At the PBEsol level, the (112̄0) face of ordered PbS₀.₅Se₀.₅ [R3̄m] (thickness t = 8.5 Å) shows an E_vac − E_CBM of 3.54 eV. At the r2SCAN level, the (112̄0) face of ordered Mg₀.₅Zn₀.₅O [R3m] (thickness t = 6.4 Å) shows an E_vac − E_CBM of 3.20 eV. According to PBE, the (112̄0) face of Ga₂NAs [R3m] (thickness t = 5.4 Å) has an E_vac − E_CBM of 4.58 eV. At the HSE06 level, a sheet of GeSSe [P3m1] (2L) (remark: doubtful: the step to a band edge, which was taken from another method's bands, may not hold here) shows an E_vac − E_CBM of 5.89 eV. At the PBEsol level, the (100) face of CdZn₂S₂Se [I4̄m2] (thickness t = 9.9 Å) shows an E_vac − E_CBM of 4.06 eV. At the PBE level, the (010) surface of Ca4PAsI2 [C2/m] (8.7 Å film) shows an E_vac − E_CBM of 2.49 eV. According to r²SCAN+D3(BJ), a sheet of BiSb₃Se₄Te₂ [Pm] (1L nanosheet) has an E_vac − E_CBM of 4.63 eV. At the PBEsol level, the (001) face of SnS₂ [Fd3̄m] (thickness t = 10.4 Å) shows an E_vac − E_CBM of 5.14 eV. When SnS2 (2H polytype, hexagonal layered, P-3m1) is measured, the electron affinity is 4.16 eV (single crystal, (001) face, 300 K, IPES and XPS secondary electron cut-off).